DFT results

[mBJ] orthorhombic Au₂O₃ (digold trioxide) in #43: computed smallest direct gap = 2.046 eV
[DFT-PBE] rhombohedral Ag₂TaNbO₆ in #146: computed band gap = 1.64 eV
[DFT-PBEsol] monoclinic Fe₄PtNi₅ in #10: lattice constant a = 6.141 Å, lattice constant b = 2.538 Å, lattice constant c = 7.545 Å, density = 10.45 g/cm³, mean distance to the nearest neighbour = 2.462 Å, β of the conventional cell = 105.9 °
[DFT-PBEsol] orthorhombic InBiGaAlSb₄ in #40: density of states within about 0.4 eV of the Fermi level = 0.257 states/eV per atom, energy relative to the I-4 order = -0.818 meV/atom
[HSE06@PBE] monoclinic MgHgZnTe₃ in #8, keeping the CdHgZnTe₃ lattice: computed band gap = 1.51 eV
[DFT-PBE] monoclinic Li₅ZrP₃ in #15: volume = 17.9 Å³/atom
[DFT-PBEsol] orthorhombic SiO₂ (silicon(IV) oxide) in #70, +3.6% uniaxial strain parallel to [001]: lattice constant a = 4.668 Å, lattice constant b = 9.349 Å, lattice constant c = 15.33 Å, density = 2.386 g/cm³, mean distance to the nearest neighbour = 1.619 Å, shortest distance from O to its first shell of neighbours = 1.614 Å; vs experimental value: unstrained SiO2 (hexagonal quartz-like): density = 2.65 g/cm³
[DFT-PBEsol] tetragonal Hf₂ZrTiO₈ in #111: lattice constant a = 5.037 Å, lattice constant c = 5.043 Å, density = 8.098 g/cm³, mean distance to the nearest neighbour = 1.991 Å, shortest distance from Zr to its first shell of neighbours = 2.093 Å, longest distance from Zr to its first shell of neighbours = 2.317 Å
[PET-OMAD-S (machine-learned potential)] antiperovskite Ca3PbO in Pm-3m, at 1 GPa: volume = 21.7 Å³/atom; vs experimental value: Ca3PbO (Pm-3m) at ambient pressure: volume = 22.77 Å³/atom (diffraction)
[DFT-PBEsol] BaSrHfTiO6 in F-43m (remark: without LO-TO splitting): top optical phonon = 820 cm-1
[DFT-PBEsol] hexagonal ZrSiC₂ in #186: density = 4.531 g/cm³, mean distance to the nearest neighbour = 1.971 Å, lattice constant a = 3.286 Å, mean distance from the Zr site to its 4 nearest neighbours = 2.143 Å
[DFT-PBE] 4H-germanium in #194, P63/mmc before relaxation: shear modulus (Hill average) = 42.24 GPa, Young's modulus (Hill average) = 102.7 GPa, elastic constant C11 = 119.1 GPa, elastic constant C12 = 28.98 GPa, elastic constant C13 = 28.43 GPa, elastic constant C33 = 133.2 GPa; vs experimental value: Ge (Fd-3m): shear modulus = 54.5 GPa (isotropic aggregate from single-crystal data), Young's modulus = 131.9 GPa (298 K)